Computed values

| formula | symmetry | system | functional | remark | result | measured |
|---|---|---|---|---|---|---|
| Cr2Te3 (chromium(III) telluride) | R-3, No. 148 | point defect Vac_Cr⁰ (8-fold site), calculated in a cell of 30 atoms | DFT (LDA) | doubtful: the result may have an error that comes from the set-up or the analysis | total spin moment per cell 2.732 μB | - |
| Au5W3 | Im-3m, No. 229 | - | optB88-vdW | - | formation energy from the elements 0.72 eV/atom | - |
| awaruite (FeNi3) | - | - | WC | - | magnetic moment per atom 1.22 μB per atom | saturation moment per atom = 1.183 μB (magnetic induction) |
| (010) ordered Ga0.2Al0.8As0.2Sb0.8 surface | P1, No. 1 | 8.7 Å slab | DFT-r2SCAN | - | average nearest-neighbor distance ⟨dNN⟩ 2.569 Å; film thickness measured between the outermost atomic centers 7.141 Å; separation of the closest pair of atoms 2.422 Å | - |
| Bi2SSe2 | R-3m | sheet, 2 layers | PBE+D3(BJ) | - | ionization potential (IP) 5.58 eV | - |
| ZrSeTe | R3m | sheet, 1 layer | rSCAN | doubtful | EA 5.25 eV | - |
| MgZnSe2 | P3m1 | - | DFT-PBEsol | - | formation energy from the elements -0.92 eV/atom | - |
| (100) AlCu3In2O6 surface | C2/m, No. 12 | 14.1 Å slab | SCAN | doubtful: it includes the strain energy of another functional's geometry | E_surf 2.00 J/m2 | - |
| Hf4NiP | P4/mcc | (101) surface, 8.0 Å film | DFT-PBEsol | - | average DOS within approximately ±0.2 eV of the Fermi level 0.940 states/eV per atom | - |
| ordered Ga0.25Al0.75N | P3m1, No. 156 | point defect C_N (site 2 of 4), doped at 1 in 16, biaxially strained by +3% in the (0001) plane | AM05 | - | total spin moment per cell 0.959 μB; highest spin magnetic moment among all atomic sites 0.362 μB | - |
| BiSb3Te6 | Cm, No. 8 | free-standing 2D crystal, thickness of 2 layers | PBE+D3 | - | ionization potential (IP) 4.73 eV | - |
| As4GaLiSr4 | Cm, No. 8 | - | DFT-PBE | - | mass density 4.276 g/cm3; average nearest-neighbor distance ⟨dNN⟩ 2.771 Å; unit-cell parameter a 16.66 Å; b-axis lattice constant 4.398 Å; unit-cell parameter c 7.704 Å; conventional-cell β 90.42 deg | - |